TiSb3P [Pm], +1% uniaxial strain along [010] / HSE06 / mean density of states in a window of roughly ±0.2 eV centred on E_F 0.456 states/eV per atom / elastic strain energy 0.768 meV atom⁻¹ / uniaxial stress (+ tensile, − compressive) 1.006 GPa
R-niobium pentoxide, biaxial ε_∥ = -1%, (010) plane / TASK / harmonic mean of the directional hole effective masses 1.961 m0
CuFeBr2I2 [P1], biaxial ε_∥ = +2%, (010) plane / SCAN0 (remark: doubtful: the step to a band edge, which was taken from another method's bands, may not hold here) / computed E_g 2.89 eV
TaWSi3C5 [P3m1] / PET-OMat-S (machine-learned potential) / formation enthalpy 0.05 eV per atom
Zr4InBi [Cmmm], +1% biaxial strain in the (100) plane / r²SCAN / average volume per atom 23.3 Å^3/atom
α-MnMoO4-type chromium vanadate, under 4.5 GPa / EV93 / maximum site-projected spin moment 2.707 μB [expt.: CrVO4 (Cmcm) at ambient pressure: ordered moment = 2.1 μB (powder, for Cr, 4.2 K, low-resolution neutron diffraction)]
CaAg2Sn2 [I4/mmm] / r²SCAN (remark: doubtful: it includes the strain energy of another functional's geometry) / formation enthalpy -0.30 eV per atom
Ca2Ir4InGe3 [P-4m2] / HSE06 / mean density of states in a window of roughly ±0.2 eV centred on E_F 0.329 states/eV per atom
Ta5In2C3 [R-3m] / r²SCAN / mass density 13.30 g cm⁻³ / mean nearest-neighbour (NN) spacing 2.358 Å / unit-cell edge length a 3.130 Å / lattice parameter c 51.66 Å / In-site bond length averaged over the 12 nearest neighbours 3.076 Å
HoCoC [P42/mmc], under 5 GPa / SevenNet-l3i5 (machine-learned potential) / average volume per atom 14.4 Å^3/atom
B2 nickel monoaluminide / LAK / mean density of states in a window of roughly ±0.2 eV centred on E_F 0.435 states/eV per atom / mean Fermi velocity ⟨v_F⟩ 7.003 10⁵ m/s / energy relative to the CuPt-type phase -251.3 meV atom⁻¹
NbCo6Cu5 [Cmmm], keeping the NbCo6Al5 lattice / HISS / net magnetic moment μ 0.89 Bohr magnetons per atom
AgSbS2 [Pnma] / DD-r2SCANH / computed E_g 1.93 eV [expt.: AgSbS2 (phase not stated): band gap = 1.73 eV]
Ge2SnS3 [Pmmn] / r²SCAN / average volume per atom 23.6 Å^3/atom
Mg2AgAlS4 [I-4] / TPSS (remark: doubtful: it includes the strain energy of another functional's geometry) / ΔE vs. I-42m order 14.31 meV atom⁻¹
Pd6Cu2B [Fm-3m], keeping the Pd6Ag2B lattice / PBEsol / computed E_g 0.00 eV
Sc6Zr3SO2 [C2/m], shear strain of +4.5% between the [001] and [010] directions / HSE06 / computed E_g 0.00 eV
Fe3Ni [Pm-3n] / PBEsol / average volume per atom 11.2 Å^3/atom
RhPtAl2 [Fm-3m], keeping the RhNiAl2 lattice / MACE-MPA-0 (machine-learned potential) / B_0 296 GPa
Nb3MoRu2 [P4/mmm] / BEEF-vdW / average volume per atom 16.4 Å^3/atom
InSnO3 [P-31m] / r2SCAN+rVV10 / computed lowest direct band-gap energy E_dir 1.749 eV
Li3AcSb2 [P-3m1], on the lattice of Li3AcBi2 / N12-SX / computed lowest direct band-gap energy E_dir 1.095 eV
ordered LiSn0.5Ge0.5S2 [Cm], biaxial ε_∥ = -1%, (100) plane / LAK / average volume per atom 22.2 Å^3/atom
lanthanum dicarbide [Fm-3m] / LDA / average volume per atom 16.7 Å^3/atom [expt.: LaC2 (I4/mmm): volume = 16.95 Å³/atom (diffraction)]